Q: What does r2SCAN give for orthorhombic Sn$_9$Si$_3$O$_{16}$ (C222) ((001) in-plane biaxial strain of -1.5%)?
A: The volume is 14.0 Å³/atom.

Task: estimate the AM05 result for orthorhombic Ge$_5$Sn$_7$ (Pmm2) (remark: doubtful: it includes the strain energy of another functional's geometry).
Answer: energy of formation 0.05 eV/atom

Task: estimate the PBEsol result for SrZn2N2 (P2/m) (-1.6% uniaxial strain along [100]).
Answer: density of states within about 0.2 eV of the Fermi level 0.208 states/eV per atom, energy relative to the unstrained cell 1.206 meV/atom and uniaxial stress, positive in tension -1.549 GPa

Q: What does HSE06@PBE give for an isolated sheet of BiSb$_5$Se$_9$?
A: The theoretical band gap is 1.02 eV.

Task: estimate the revPBE result for orthorhombic TiSi (Cmmm).
Answer: density of states within about 0.2 eV of the Fermi level 0.583 states/eV per atom and mean Fermi velocity 4.387 10⁵ m/s

Q: What does AM05+SOC give for purple plague (Al$_2$Au) (Fm-3m) (in the unit cell of AuGa$_2$)?
A: The density of states within about 0.2 eV of the Fermi level is 0.306 states/eV per atom and the mean Fermi velocity is 10.41 10⁵ m/s.

Q: What does PBEsol give for Li2AgF6 (P-421m)?
A: The density of states within about 0.4 eV of the Fermi level is 0.562 states/eV per atom and the energy relative to the P42/mnm order is 121.9 meV/atom.

Task: estimate the PBEsol result for a sheet of Sb2STe2 (remark: doubtful).
Answer: ionization energy 5.72 eV

Q: What does r2SCAN give for YSiGeNbS8 (I-4m2)?
A: The volume is 22.0 Å³/atom.

Q: What does PBE+D3(BJ) give for ZrSnSe4 (P2/m)?
A: The density of states at the Fermi level is 0.249 states/eV per atom, the shear modulus (Hill average) is 17.11 GPa and the Young's modulus (Hill average) is 44.20 GPa.

Task: estimate the HSE06@PBE result for HfSSe (P3m1) (P3m1 order with 25% unlike pairs).
Answer: theoretical band gap 1.13 eV

Task: estimate the PBEsol result for trigonal ZnHgS$_2$ (P3m1) (uniaxially strained by +2% along [11-20]).
Answer: theoretical band gap 0.16 eV

Q: What does r2SCAN give for rhombohedral Zn$_4$PbSeTe$_4$ (R3m)?
A: The theoretical band gap is 0.60 eV.

Q: What does PET-OMat-S (machine-learned potential) give for rhombohedral CaCN$_2$ (R-3m) (uniaxially strained by +2.4% along [11-20])?
A: The volume is 15.1 Å³/atom.
Experiment gives unstrained CaCN2 (R-3m) a volume of 14.54 Å³/atom (diffraction).

Q: What does r2SCAN give for monoclinic CdSbS$_2$Br (C2/m)?
A: The static permittivity is 34.8.

Q: What does PBE0 give for cubic perovskite TiSrO$_3$?
A: The theoretical band gap is 4.01 eV.
As measured, it has a band gap of 3.2 eV (bulk).